Calculated properties

Within DFT (PBEsol), Cs3Nb2AsSe11 (Cc) is found to have a unit-cell parameter a of 15.072 Å, a unit-cell edge length b of 13.870 Å, a lattice constant c of 10.092 Å and a unit-cell angle β of 97.16 °.

B2 ZrIr was studied in revPBE, where its unit-cell parameter a equals 3.319 Å. When ZrIr (Pm-3m) is measured, a = 3.318 Å (B2).

spinel CuRh2S4 (Fd-3m) was studied in revTPSS, where its unit-cell parameter a equals 9.792 Å. In the lab, CuRh2S4 (Fd-3m) shows a = 9.72 Å (spinel).

CaGeO3 perovskite (Pnma) was studied in MS2, where its unit-cell parameter a equals 5.278 Å, its unit-cell edge length b equals 7.440 Å and its lattice constant c equals 5.258 Å. Experiment gives CaGeO3 (Pnma) a = 5.27 Å (single crystal, 295 K, single-crystal XRD, on the paper's own axes).

Within HSEsol, klockmannite CuSe (P63/mmc) is found to have a unit-cell parameter a of 3.968 Å and a lattice constant c of 17.130 Å. When CuSe (P63/mmc) is measured, a = 3.94, c = 17.26 Å (hexagonal).

RbPb2Br5 (I4/mcm) was studied in DFT (PBEsol), where its unit-cell parameter a equals 8.342 Å and its lattice constant c equals 14.637 Å. Experiment gives RbPb2Br5 (I4/mcm) a = 8.43, c = 14.5 Å (K3_4).

Within r2SCAN+rVV10, LaIn3 (Pm-3m) is found to have a unit-cell parameter a of 4.737 Å. As measured, it has a = 4.739 Å.

Within r2SCAN0, B2 ScCu is found to have a unit-cell parameter a of 3.251 Å. In the lab, ScCu (Pm-3m) shows a = 3.256 Å (CsCl type, 298 K).

Within rev-vdW-DF2, antifluorite Na2Se (Fm-3m) is found to have a unit-cell parameter a of 6.803 Å. In experiments on it, a = 6.81 Å (fluorite, X-ray diffraction).

CaWO4 (I41/a) was studied in RPBE, where its unit-cell parameter a equals 5.387 Å and its lattice constant c equals 11.783 Å. As measured, CaWO4 (I41/a) has a = 5.25, c = 11.39 Å (scheelite).

Within DFT (PBEsol), 1T-SnS2 is found to have a unit-cell parameter a of 3.651 Å and a lattice constant c of 6.071 Å. Experiment gives it a = 3.645 Å (CdI2 type (C6)).

Within DFT (r2SCAN), alpha-P4S3 (Pnma) is found to have a unit-cell parameter a of 10.728 Å, a unit-cell edge length b of 9.833 Å and a lattice constant c of 14.334 Å. Experimentally, it has a = 10.456, b = 9.548, c = 13.625 Å (diffraction, on the paper's own axes).

Within r2SCAN+D4, SrHI3O9 (P21/c) is found to have a unit-cell parameter a of 7.042 Å, a unit-cell edge length b of 15.939 Å, a lattice constant c of 7.327 Å and a unit-cell angle β of 93.42 °.

K2ZnSn2Se6 (P4/ncc) was studied in DFT (r2SCAN), where its unit-cell parameter a equals 8.292 Å and its lattice constant c equals 19.700 Å. When K2ZnSn2Se6 (P4/ncc) is measured, a = 8.151, c = 19.57 Å (293 K, diffraction).

NbRh3 (Pm-3m) was studied in LAK, where its unit-cell parameter a equals 3.924 Å. Measurements on it find a = 3.865 Å (L1_2).

Within LAK, Th3P4-type La3S4 is found to have a unit-cell parameter a of 8.888 Å. Experiment gives it a = 8.724 Å (single crystal, 300 K).

α-Li3BO3 was studied in HSEsol, where its unit-cell parameter a equals 3.213 Å, its unit-cell edge length b equals 9.087 Å, its lattice constant c equals 8.220 Å and its unit-cell angle β equals 100.93 °.

Na2SiO3 (Cmc21) was studied in r2SCAN+D3, where its unit-cell parameter a equals 10.461 Å, its unit-cell edge length b equals 6.030 Å and its lattice constant c equals 4.764 Å. Experiment gives it a = 10.43, b = 6.02, c = 4.81 Å (diffraction, on the paper's own axes).

Within PBE0, double perovskite Ca2AlTaO6 is found to have a unit-cell parameter a of 5.360 Å, a unit-cell edge length b of 5.423 Å, a lattice constant c of 9.297 Å and a unit-cell angle β of 125.08 °.

beta-Cs2SO4 was studied in DFT (r2SCAN), where its unit-cell parameter a equals 8.281 Å and its lattice constant c equals 10.959 Å. In experiments on it, a = 8.239, b = 6.256, c = 10.937 Å (diffraction, on the paper's own axes).

lorandite (TlAsS2) was studied in DFT (r2SCAN), where its unit-cell parameter a equals 6.207 Å, its unit-cell edge length b equals 11.491 Å, its lattice constant c equals 12.595 Å and its unit-cell angle β equals 104.85 °.

Within DFT (PBEsol), α-SnSe (Pnma) is found to have a unit-cell parameter a of 11.414 Å, a unit-cell edge length b of 4.150 Å and a lattice constant c of 4.372 Å. Measurements on it find a = 11.53 Å (low-temperature orthorhombic, Pnma setting, powder XRD, on the paper's own axes).

Mn4Nb2O9 (P-3c1) was studied in revPBE+D3 (remark: D3 may have made this false), where its unit-cell parameter a equals 5.299 Å and its lattice constant c equals 14.276 Å. Experiment gives Mn4Nb2O9 (P-3c1) a = 5.335, c = 14.32 Å (Nb2Mn4O9 type).

Within r2SCANh, cubic V3Si is found to have a unit-cell parameter a of 4.661 Å. Measurements on it find a = 4.728 Å (A15).